| crystal | space group | system | measured | functional | remark | result |
|---|---|---|---|---|---|---|
| lanthanum phosphate | I41/amd | - | LaPO4 (P21/c): volume = 12.79 Å³/atom (diffraction) | PBEsol | - | V/N 13.6 A^3/atom |
| rubidium azide | P4/mmm | - | RbN3 (I4/mcm): highest zone-centre phonon = 2008 cm⁻¹ (infrared) | PET-MAD-S 1.6 (machine-learned potential) | without LO-TO splitting | highest-frequency Γ mode without LO–TO splitting 2162 cm^-1 |
| LiAsCl6 | R-3 | - | - | PBEsol | - | incompressibility 17 GPa |
| LaRh2Si2 | I4/mmm | - | - | PBEsol | - | DOS near E_F (about ±0.2 eV) 0.522 states/eV per atom; Hill-averaged shear modulus G_H 86.08 GPa; polycrystalline Young's modulus (Hill) 215.2 GPa; c11 246.6 GPa; c12 123.8 GPa; c13 95.63 GPa |
| rosiaite-type calcium metaantimonate | - | - | - | PET-OMat-S (machine-learned potential) | - | κ_l,avg (300 K) 10.09 W/m-K; phonon thermal conductivity perpendicular to the c-axis at 300 K 12.96 W/m-K; c-axis lattice thermal conductivity at 300 K 4.356 W/m-K; average lattice thermal conductivity of the isotopically pure crystal at 300 K 10.19 W/m-K |
| hexagonal close-packed lutetium | - | +2% uniaxial strain along [0001] | unstrained Lu (P63/mmc): volume = 29.50 Å³/atom (diffraction) | PBE | - | V/N 29.3 A^3/atom |
| rock-salt hafnium carbide | - | +2% biaxial strain in the (001) plane, other dimensions held | - | r2SCAN | - | DOS near E_F (about ±0.2 eV) 0.121 states/eV per atom; strain energy E_s 18.25 meV atom⁻¹; ⟨σ_∥⟩ (tension positive) 11.12 GPa |
| TiTaC2 | P4/mmm | on the lattice of ZrTaC2 | - | PBEsol | - | avg. NN distance r_NN 2.263 Å; average nearest-neighbor distance at the 6-coordinate Ti site 2.272 Å |
| TiRuCN | P4/mmm | - | - | WC | - | theoretical VBM–CBM gap 0.00 eV |
| NbMoSiC | P-6m2 | on the lattice of NbMoAlC | - | PBEsol | - | avg. NN distance r_NN 2.306 Å; average nearest-neighbor distance at the 12-coordinate Si site 2.912 Å |
| zinc telluride | F-43m | +3% biaxial strain in the (001) plane, other dimensions held | - | PET-OMAD-S (machine-learned potential) | - | strain energy E_s 15.62 meV atom⁻¹; ⟨σ_∥⟩ (tension positive) 2.794 GPa |
| TiNb2 | P-3m1 | - | - | MACE-MPA-0 (machine-learned potential) | - | incompressibility 140 GPa |
| HfTaC2 | P4/nmm | 2 + 2 superlattice | - | PBEsol | - | incompressibility 295 GPa |
| Mo2CoNi | Pmmm | - | - | PBEsol | - | theoretical density 10.20 g/cc; avg. NN distance r_NN 2.595 Å; a 2.612 Å; unit-cell edge length b 3.694 Å; cell parameter along the c axis 5.224 Å; average nearest-neighbor distance at the 12-coordinate Mo site 2.612 Å |
| ordered In0.5Sc0.5N | P3m1 | - | - | PBEsol | - | direction-averaged n(0) 2.632 |
| dicalcium nitride | R-3m | +1.5% biaxial strain in the (0001) plane, other dimensions held | unstrained Ca2N (R-3m): plasma energy = 2.78 eV (Drude-Lorentz fit to reflectivity) | PBEsol | - | DOS near E_F (about ±0.2 eV) 0.310 states/eV per atom; average electron speed at the Fermi level 4.488 10⁵ m/s; isotropically averaged Drude plasma energy 2.642 eV; ω_p (basal plane) 3.169 eV; Drude plasma energy ħω_p along the c axis 0.922 eV; direction-averaged ρλ 31.98 10⁻¹⁶ Ω m² |
| A15 triniobium tin | - | - | volume = 18.33 Å³/atom (diffraction) | PBEsol | - | V/N 18.2 A^3/atom |
| zinc-blende tantalum nitride | F-43m | - | TaN (hexagonal): density = 13.7 g/cm³ (298 K) | PBEsol | - | theoretical density 12.36 g/cc; avg. NN distance r_NN 2.041 Å; a 4.714 Å; min. NN distance for Ta 2.041 Å |
| AgAl3 | P-3m1 | - | - | PBEsol | - | product of resistivity and electron mean free path in the ab plane 7.617 10⁻¹⁶ Ω m²; bulk resistivity × MFP, c direction 7.063 10⁻¹⁶ Ω m² |
| wurtzite CdS | P63mc | - | electron mobility = 330 cm²/(V s) (wurtzite), electron mobility = 265 cm²/(V s) (in the basal plane, 295 K, drift mobility, time of flight), electron mobility = 0.034 m²/(V s), or 340 cm²/(V s) (300 K, intrinsic), hole mobility = 50 cm²/(V s) (wurtzite, 300 K), hole mobility = 15 cm²/(V s) (in the basal plane, 295 K, drift mobility, time of flight), hole mobility = 50 cm²/(V s) (hexagonal, 300 K, highest reported) | PBEsol on HSE06 bands with spin–orbit coupling | - | directionally averaged electron mobility at 300 K 386.8 cm² V⁻¹ s⁻¹; 300 K electron mobility parallel to the basal plane 395.4 cm² V⁻¹ s⁻¹; mobility of electrons parallel to the c axis at T = 300 K 369.6 cm² V⁻¹ s⁻¹; orientation-averaged mobility of holes at 300 K 24.99 cm² V⁻¹ s⁻¹; μ_h in the basal plane at 300 K 27.64 cm² V⁻¹ s⁻¹; μ_h,c (300 K) 19.67 cm² V⁻¹ s⁻¹ |
| Cd3S2Se | I-4m2 | - | - | PET-MAD-S 1.6 (machine-learned potential) | - | V/N 26.5 A^3/atom |
| MoTi2N3 | I4/mmm | on the lattice of ZrTi2N3 | - | PBEsol | - | DOS near E_F (about ±0.2 eV) 0.562 states/eV per atom; isotropically averaged Drude plasma energy 6.605 eV; Drude plasma energy ħω_p along the c axis 5.066 eV; direction-averaged ρλ 6.382 10⁻¹⁶ Ω m²; product of resistivity and electron mean free path in the ab plane 5.373 10⁻¹⁶ Ω m²; bulk resistivity × MFP, c direction 10.21 10⁻¹⁶ Ω m² |
| wurtzite indium nitride | P63mc | +4.5% biaxial strain in the (0001) plane, other dimensions held | - | GFN1-xTB (tight binding) | - | strain energy E_s 34.58 meV atom⁻¹; ⟨σ_∥⟩ (tension positive) 6.408 GPa |
| rock-salt sodium fluoride | Fm-3m | - | band gap = 11.5 eV (approximate) | GW (G0W0 from PBE) | - | theoretical E_g^dir 10.56 eV |
| LuAg | Pm-3m | - | - | PBEsol | - | V/N 21.5 A^3/atom |
| TiCuAl | I4mm | - | - | PBEsol | - | formation enthalpy -0.30 eV/atom |
| LiBSiO4 | I-4 | +1.6% biaxial strain in the (001) plane | unstrained LiBSiO4 (I-4): volume = 9.29 Å³/atom (diffraction) | PBEsol | - | V/N 9.7 A^3/atom |
| zinc-blende aluminum arsenide | - | - | volume = 22.67 Å³/atom (diffraction) | PBEsol+D3(BJ) | - | V/N 22.4 A^3/atom |
| zinc-blende ZnS | - | -1% biaxial strain in the (001) plane | unstrained ZnS (sphalerite, F-43m): band gap = 3.6 eV (at Γ) | HSE06@PBE | - | theoretical E_g^dir 3.407 eV |
| TiMoVC2 | R3m | - | - | PET-OMat-S (machine-learned potential) | - | Hill-averaged shear modulus G_H 116.0 GPa; polycrystalline Young's modulus (Hill) 297.1 GPa; c11 427.3 GPa; c12 112.0 GPa; c13 139.5 GPa; c33 391.1 GPa |
| hcp cadmium | - | -0.8% uniaxial strain along [0001] | unstrained Cd (P63/mmc): volume = 21.59 Å³/atom (diffraction) | PBE | - | V/N 22.8 A^3/atom |
| Li2PtCl6 | Fm-3m | - | - | PBE | - | theoretical E_g^dir 1.575 eV |